Cs2AlF5 (Pmn21): calculated and measured properties

### Volume
| source | value | notes |
|---|---|---|
| r2SCAN | 19.21 Å³/atom | calculated |
| lab | 19.29 Å³/atom | 295 K, diffraction |